Calculated properties

We ran PBE on FeNi2ZnAl2 (space group Pm) (+2% uniaxial strain along [001]) and found that its calculated electronic band gap is 0.00 eV. We ran PBE+D3(BJ) on Hf3TiS4Se4 (space group P3m1) (remark: doubtful: the gap is so narrow that the bands may be crossed or inverted) and found that its calculated electronic band gap is 0.14 eV. Measurements on LiNbO3 (R3c) find an optical gap of 3.91 eV (UV absorption edge at an absorption coefficient of 20 cm-1). We ran r2SCAN on ferroelectric LiNbO3 (space group R3c) and found that its calculated electronic band gap is 3.77 eV. When Cd4Mg2S3Se3 (space group P3m1) is calculated with HSE06, the calculated electronic band gap is 2.19 eV. Experiment gives RbLaS2 (R-3m) an optical gap of 3.84 eV (at room temperature, from photoluminescence excitation spectra, on an Eu-doped single crystal). When RbLaS2 (space group R-3m) (uniaxially strained by -1.6% along [0001]) is calculated with HSE06@PBE, the calculated electronic band gap is 3.56 eV. We ran LDA on Si$_{5}$C$_{3}$ (space group Cm, #8) (+1.5% shear, axes [001] and [010]) and found that its calculated electronic band gap is 0.00 eV. We ran HSE06 on a free-standing 2D crystal of WMoO$_{6}$ (+2% equibiaxial in-plane strain) and found that its calculated electronic band gap is 1.07 eV. When Sc5YN6 (space group C2/m) is calculated with HSE06, the calculated electronic band gap is 0.94 eV. We ran WC on MgAg$_{2}$ (space group Cmcm, #63) (at a pressure of 4 GPa) (remark: doubtful: it relaxed to a cell whose proportions differ from the given one's by over 8%) and found that its calculated electronic band gap is 0.00 eV. We ran GW (G0W0@PBE) on GaAl2PAs2 (space group P3m1) (+1.5% uniaxial strain along [0001]) and found that its calculated electronic band gap is 1.74 eV. We ran GW (G0W0@PBE) on SnGe$_{3}$Se$_{4}$ (space group Pm, #6) (under uniaxial strain of -3.6% in the [010] direction) and found that its calculated electronic band gap is 0.70 eV. When HfNbTi2O8 (space group Pmmm) is calculated with vdW-DF-cx, the calculated electronic band gap is 0.00 eV. When Rb$_{2}$AgSbI$_{6}$ (space group P4/mmm, #123) is calculated with HSE06+D3(BJ), the calculated electronic band gap is 0.00 eV. We ran PBE0@PBE on MgCdZn$_{2}$S$_{4}$ (space group P3m1, #156) (under uniaxial strain of -3% in the [0001] direction) and found that its calculated electronic band gap is 3.40 eV. Experiment gives CaF2 (Fm-3m) a band gap of 12.0 eV. When CaF2 (space group Pnma) is calculated with GW (G0W0@PBE), the calculated electronic band gap is 11.09 eV. When FeCo$_{3}$PtNi$_{3}$ (space group P$\bar{4}$m2, #115) is calculated with PBE, the calculated electronic band gap is 0.00 eV. As measured, unstrained HfSiO4 (amorphous) has a band gap of 6.0 eV. When hafnium(IV) silicate (space group Cmmm, #65) ((001) biaxial strain, ε = -2%) is calculated with PBE0@PBE, the calculated electronic band gap is 4.59 eV. We ran HSE06 on a sheet of WMoS4 (+2% biaxial strain in its plane) and found that its calculated electronic band gap is 1.76 eV. When Sc$_{3}$AlO$_{6}$ (space group Cm, #8) is calculated with revTPSS, the calculated electronic band gap is 4.42 eV. We ran GW (G0W0@PBE) on Ga$_{5}$AlP$_{4}$As$_{2}$ (space group Cm, #8) ((100) biaxial strain, ε = -4.5%) and found that its calculated electronic band gap is 1.53 eV. We ran revPBE on ScGa$_{2}$AlO$_{6}$ (space group R3, #146) (+2.4% shear, axes [11$\bar{2}$0] and [1$\bar{1}$00]) and found that its calculated electronic band gap is 3.83 eV. As measured, SnO2 (P42/mnm) has a band gap of 3.5 eV (approximate). When SnO2 (space group P42/nmc) is calculated with WC, the calculated electronic band gap is 0.89 eV. When fluorite-type nickel disilicide ((110) biaxial strain, ε = -1.6%) is calculated with LDA, the calculated electronic band gap is 0.00 eV. When Ba2ZrTiO6 (alloy, Pm-3m) is measured, the band gap is 3.3 eV (diffuse reflectance). When Ba2ZrTiO6 (space group Fm-3m) is calculated with HSE06, the calculated electronic band gap is 3.86 eV.